DFT results

Task: estimate the PBEsol result for Ir3Cu (Pmmm).
Answer: volume 13 Å³/atom

Task: estimate the r2SCAN result for TaZr3C4 (#221) (at the lattice parameters of TaTi3C4).
Answer: mean distance to the nearest neighbour 2.183 Å and mean distance from the Zr site to its 6 nearest neighbours 2.183 Å

Task: estimate the SevenNet-0 (machine-learned potential) result for BeMn3Te4 (P3m1) (remark: not the ground state).
Answer: lowest optical phonon at the zone centre (negative if imaginary) 25.03 cm⁻¹

Q: What does HSE06 give for IrRhPt10 (#12) (+4.5% (001) biaxial strain)?
A: The density of states within about 0.4 eV of the Fermi level is 1.069 states/eV per atom and the mean in-plane stress, positive in tension is 5.221 GPa.

Q: What does HSE06+D3(BJ) give for HfSn2S5Se (#156)?
A: The calculated band gap is 1.2 eV.

Task: estimate the optB88-vdW result for Ca2Cu2AsBi (#38).
Answer: density of states within about 0.4 eV of the Fermi level 0.167 states/eV per atom

Q: What does r2SCAN give for KZrF5 (#71)?
A: The lowest optical phonon at the zone centre (negative if imaginary) is 30.00 cm⁻¹, the mean electronic relative permittivity is 1.868 and the long-wavelength refractive index (mean over directions) is 1.367.

Task: estimate the MACE-MPA-0 (machine-learned potential) result for LaAgSi (#109).
Answer: shear modulus (Hill average) 30.49 GPa, Young's modulus (Hill average) 78.56 GPa, elastic constant C11 99.83 GPa, elastic constant C12 39.22 GPa, elastic constant C13 40.54 GPa and elastic constant C33 117.6 GPa

Task: estimate the r2SCAN result for RbCdClBr2 (#11) (under biaxial strain of +1.5% in the (001) plane, other dimensions fixed).
Answer: static permittivity 9

Q: What does PBEsol give for CaSc2O4 (#227)?
A: The volume is 13 Å³/atom.
When CaSc2O4 (Pnma) is measured, the volume is 12.20 Å³/atom (diffraction).

Task: estimate the r2SCAN result for W3Al5 (#47) (at the lattice parameters of Nb3Al5).
Answer: density of states within about 0.2 eV of the Fermi level 0.656 states/eV per atom

Task: estimate the r2SCAN result for Cs2Ge2O3 (#166) (at the lattice parameters of Cs2Sn2O3) (remark: without LO-TO splitting).
Answer: top optical phonon 515 cm-1

Task: estimate the PBEsol result for CdIn2HfO6 (R3) (remark: without LO-TO splitting).
Answer: top optical phonon 635 cm-1

Task: estimate the PBEsol result for Mg3ZnSe4 (#123).
Answer: bulk modulus 69 GPa

Task: estimate the r2SCAN result for SrAg4P2 (#166).
Answer: energy of formation -0.3 eV/atom

Q: What does HSE06 give for BeZn2Te3 (#156) (at p = 2 GPa) (remark: without LO-TO splitting)?
A: The top optical phonon is 490 cm-1.

Q: What does r2SCAN give for Y6InBiO2 (#225) ([110] axis strained uniaxially by -0.5%)?
A: The density of states within about 0.2 eV of the Fermi level is 0.888 states/eV per atom, the energy relative to the unstrained cell is 0.115 meV/atom and the uniaxial stress, positive in tension is -0.390 GPa.

Q: What does PBEsol give for Fr2AgGaF6 (#225)?
A: The lowest optical phonon at the zone centre (negative if imaginary) is 58.23 cm⁻¹, the mean electronic relative permittivity is 2.877, the long-wavelength refractive index (mean over directions) is 1.696 and the birefringence (extraordinary less ordinary index) is 0.000.

Task: estimate the LDA result for Sn2Bi2STe4 (P-3m1) (remark: without LO-TO splitting).
Answer: top optical phonon 187 cm-1

Task: estimate the rigid-ion Morse (force field) result for ilmenite-type NiTiO3 ([0001] axis strained uniaxially by -1%) (remark: not the ground state).
Answer: volume 10 Å³/atom
In the lab, unstrained NiTiO3 (R-3) shows a volume of 10.08 Å³/atom (diffraction).

Task: estimate the PET-MAD-S 1.6+D3(BJ) (machine-learned potential) result for MgCdHgSe3 (#8) (remark: without LO-TO splitting).
Answer: top optical phonon 289 cm-1

Q: What does r2SCAN give for Ta5Pt3 (#65)?
A: The electron-phonon coupling constant λ is 0.742 and the electrons' mean free path at 300 K is 3.191 nm.

Task: estimate the HSE06 result for RhNbO4 (#109) (remark: doubtful: it includes the strain energy of another functional's geometry).
Answer: energy of formation -2.0 eV/atom

Task: estimate the mBEEF result for Ti3C (#167).
Answer: volume 14 Å³/atom

Task: estimate the HSE06+D3 result for Bi2OS2 (#129) (sheared by +2.25% between the [001] and [100] axes).
Answer: calculated band gap 1.2 eV
When unstrained Bi2OS2 (tetragonal layered, CeOBiS2 type, P4/nmm) is measured, the band gap is 0.99 eV (powder, diffuse reflectance).

Q: What does PBEsol give for MgCo2B2 (#139)?
A: The density of states within about 0.2 eV of the Fermi level is 0.285 states/eV per atom, the shear modulus (Hill average) is 115.0 GPa, the Young's modulus (Hill average) is 288.9 GPa, the elastic constant C11 is 317.9 GPa, the elastic constant C12 is 156.7 GPa and the elastic constant C13 is 126.5 GPa.

Task: estimate the r2SCAN+D3(BJ) result for TiNbSe4 (#10).
Answer: density of states within about 0.2 eV of the Fermi level 0.461 states/eV per atom

Task: estimate the PBEsol+D3(BJ)-ATM+SOC result for IrSF (#156) (at p = 2 GPa).
Answer: lowest optical phonon at the zone centre (negative if imaginary) 245.2 cm⁻¹

Task: estimate the PBEsol result for Pb6SeTe5 (#12).
Answer: calculated band gap 0.5 eV

Q: What does r2SCAN+D3(BJ)-ATM give for In4BP5 (#160)?
A: The volume is 23 Å³/atom.

Q: What does PBEsol give for Ti2Rh2AsP (#115)?
A: The bulk modulus is 181 GPa.

Task: estimate the r2SCAN result for Ti4Al3 (#191).
Answer: lowest optical phonon at the zone centre (negative if imaginary) 168.3 cm⁻¹